DFT results

KGeAs (R3m) by HSE06+D3 => volume 25.8 Å³ per atom
BaCO3 (P63mc) by r2SCAN => volume 15.1 Å³ per atom [experiment: BaCO3 (Pnma): volume = 15.19 Å³/atom (diffraction)]
NbAuHg2F6 (P-31m) by r2SCAN+rVV10 => volume 15.3 Å³ per atom
PbTe (P63/mmc) by r2SCAN+rVV10 => volume 34.5 Å³ per atom [experiment: PbTe (Fm-3m): volume = 33.60 Å³/atom (diffraction)]
Na2AuBi (Cmcm) by r2SCAN+rVV10 => volume 26.1 Å³ per atom
PtGeTe (P213) by r2SCAN+D4 => volume 20.6 Å³ per atom
Na3Ba5Pt (I4mm) by r2SCAN => volume 50.7 Å³ per atom
ULiNaO4 (Pnma) by r2SCAN => volume 12.8 Å³ per atom